Simulation summary

In$_{3}$PAsSb (space group Imm2, #44) was studied in PET-MAD-S 1.6 (machine-learned potential) (remark: without LO-TO splitting), where its highest zone-center phonon equals 288 cm⁻¹.

Within DFT (PBE), the rock-salt scandium phosphide (001) surface (space group Fm-3m, #225) (thickness t = 10.6 Å) is found to have a work function of 4.4 eV.

Within DFT (LDA), Hf$_{2}$ZrAl (space group Pmm2, #25) is found to have a volume of 20 Å³ per atom.

A neutral Nb monovacancy (site 2 of 5) in Nb$_{7}$MoN$_{8}$ (space group Pmm2, #25) (32-atom simulation cell) was studied in DFT (r2SCAN), where its density of states within about 0.4 eV of the Fermi level equals 0.277 states/eV per atom.

Within DFT (PBEsol), Ga$_{2}$AlAs$_{3}$ (space group Cm, #8) is found to have a lattice constant a of 20.88 Å, a lattice constant b of 4.027 Å, a lattice constant c of 6.962 Å and a β of the conventional cell of 109.4 °.

Al4AsP3 (space group P-43m) was studied in DFT (PBEsol) (remark: doubtful), where its mean electronic relative permittivity equals 8.610 and its long-wavelength refractive index (mean over directions) equals 2.934.

Within HSE06@PBE, the lithium thiogallate (110) surface (space group I-42d, #122) (thickness t = 8.0 Å) is found to have an ionization energy of 7.1 eV.

Within PET-OMat-S (machine-learned potential), neutral antisite Ga on the Al sublattice (site 1 of 2) in GaAl$_{2}$BN$_{4}$ (space group Fmm2, #42) (32-atom supercell, referenced to the pure elements) is found to have a formation energy of 1.8 eV.

SnGe$_{7}$ (space group Pmm2, #25) was studied in DFT (PBE), where its lattice constant a equals 4.147 Å, its lattice constant b equals 13.64 Å and its lattice constant c equals 7.184 Å.

Within PET-OMAD-S (machine-learned potential), Ag2InSn (space group P4/mmm) is found to have a formation energy of 0.0 eV per atom.

Neutral antisite Bi on the Sb sublattice in Bi$_{2}$Sb$_{2}$Se$_{3}$Te$_{3}$ (space group P-1, #2) (30-atom supercell, referenced to the pure elements) was studied in r2SCAN+D4 (remark: doubtful: it includes the strain energy of another functional's geometry), where its formation energy equals -0.3 eV.

ZrRuP (space group Pnma) was studied in DFT (r2SCAN), where its density of states within about 0.4 eV of the Fermi level equals 0.515 states/eV per atom.

A neutral O vacancy (3-fold site) in InGaAl2O6 (space group R3) (40-atom cell, from the pure elements) was studied in SevenNet-0 (machine-learned potential), where its formation energy equals 5.0 eV.

Within PET-MAD-S 1.6+D3(BJ) (machine-learned potential), In$_{4}$AlP$_{3}$Sb$_{2}$ (space group R3m, #160) is found to have an elastic constant C44 of 22.79 GPa.

SnSi$_{3}$Ge$_{4}$ (space group P3m1, #156) was studied in LAK, where its density of states within about 0.4 eV of the Fermi level equals 0.052 states/eV per atom.

In$_{2}$AlPSb$_{2}$ (space group Cm, #8) was studied in PBE+D3(BJ), where its computed smallest direct gap equals 0.348 eV.

Within DFT (PBE), Ti$_{5}$Al$_{2}$C$_{3}$ MAX phase is found to have a lattice constant a of 3.074 Å and a lattice constant c of 48.61 Å. When it is measured, a = 3.064, c = 48.23 Å (powder, X-ray diffraction).

The (010) surface of CrTiHfN3 (space group Imm2) (8.6 Å film) was studied in DFT (r2SCAN), where its magnetic moment equals 0.4 μB per atom.

Within BLYP, the neutral Ta self-interstitial in tantalum carbide (space group P6$_{3}$/mmc, #194) (32-atom simulation cell) is found to have a density of states within about 0.4 eV of the Fermi level of 0.380 states/eV per atom.

Au substituting for Ni (site 2 of 4) in MnFe2Ni9 (space group P4/mmm) (11.1% Au) was studied in DFT (PBEsol), where its density of states within about 0.4 eV of the Fermi level equals 0.754 states/eV per atom, its spin polarisation near the Fermi level equals -47.47 %, its net spin moment of the cell equals 14.23 μB and its largest spin moment on one atom equals 3.529 μB.

Rb4SeS (space group P4/mmm) was studied in DFT (PBE), where its static dielectric constant equals 7.

A substitutional B dopant in silicon (1/32 substitution) was studied in SevenNet-l3i5 (machine-learned potential), where its substitution energy equals 0.2 eV.

Li5Cl4Br (space group Immm) was studied in HSE06@PBE, where its computed widest gap near the Fermi level equals 6.825 eV and its computed gap between filled and empty levels equals 6.825 eV.

Within DFT (LDA), a two-dimensional crystal of antimony(III) telluride (space group R-3m, #166) (1 layer thick) is found to have a computed band gap of 0.7 eV. Experimentally, bulk Sb2Te3 (rhombohedral, R-3m) has a band gap of 0.3 eV.